PBE run on trigonal Hf2 S6 Sn1 in P-31m, no. 162 finished: cell volume per atom = 27.3 Å^3/atom
r²SCAN+D4 run on cubic F3 Sb1 in I-43m, no. 217 finished: cell volume per atom = 20.4 Å^3/atom [measured: F3 Sb1 (Ama2): volume 16.76 Å³/atom (diffraction)]
r2SCAN run on hexagonal Co1 Ge3 Li2 in P63/mmc, no. 194 finished: cell volume per atom = 15.0 Å^3/atom
r²SCAN+rVV10 run on ScHO in F-43m finished: cell volume per atom = 9.7 Å^3/atom
r²SCAN+rVV10 run on rhombohedral Ca2 Cl2 Te1 in R-3m, no. 166 finished: cell volume per atom = 29.4 Å^3/atom
r2SCAN run on orthorhombic Cu2 Mg1 S4 Ti1 in Pmn21, no. 31 finished: cell volume per atom = 19.6 Å^3/atom
r2SCAN run on KPtO(BO3) in P21/m finished: cell volume per atom = 12.8 Å^3/atom
r2SCAN run on orthorhombic B2 Ca1 O4 in Pna21, no. 33 finished: cell volume per atom = 8.9 Å^3/atom [measured: B2 Ca1 O4 (Pccn): volume 10.35 Å³/atom (diffraction)]
r2SCAN run on hexagonal Al3 Cu1 Pd2 Zr3 in P-62m, no. 189 finished: cell volume per atom = 17.3 Å^3/atom
r²SCAN+rVV10 run on cubic Au1 Br6 Rb1 in F-43m, no. 216 finished: cell volume per atom = 33.7 Å^3/atom
r²SCANh run on monoclinic Bi1 Li1 O8 W2 in P2/c, no. 13 finished: cell volume per atom = 12.6 Å^3/atom
r2SCAN run on rhombohedral F6 K1 Sb1 in R-3, no. 148 finished: cell volume per atom = 14.9 Å^3/atom
r2SCAN run on orthorhombic Lu2 O5 Se1 in Cmc21, no. 36 finished: cell volume per atom = 14.6 Å^3/atom
r²SCAN+U run on RbMnO2 in C2/c finished: cell volume per atom = 21.6 Å^3/atom
r2SCAN run on hexagonal Al3 B4 Cd5 in P-6m2, no. 187 finished: cell volume per atom = 15.0 Å^3/atom
HSE06 run on cubic ZnS finished: cell volume per atom = 20.0 Å^3/atom [measured: volume 19.78 Å³/atom (diffraction)]
PBE run on half-Heusler FeZrTe finished: cell volume per atom = 18.8 Å^3/atom
PBE0 run on monoclinic Be1 C2 Li2 O6 in C2, no. 5 finished: cell volume per atom = 11.0 Å^3/atom
r²SCAN+U run on monoclinic Fe1 O2 in P21/c, no. 14 finished: cell volume per atom = 10.9 Å^3/atom [measured: Fe1 O2 (P1): volume 14.21 Å³/atom (diffraction)]
r2SCAN run on TaMn6Ir6 in Cmmm finished: cell volume per atom = 14.2 Å^3/atom
r2SCAN run on orthorhombic B2 Co1 O4 in Imm2, no. 44 finished: cell volume per atom = 8.3 Å^3/atom
r²SCAN+U run on monoclinic Cl12 Cr3 Cs4 in Cm, no. 8 finished: cell volume per atom = 28.5 Å^3/atom
r2SCAN run on tetragonal Al3 Be1 Mn4 in P4/mmm, no. 123 finished: cell volume per atom = 13.1 Å^3/atom
r2SCAN run on monoclinic Co1 Fe1 O4 V1 in Cm, no. 8 finished: cell volume per atom = 10.4 Å^3/atom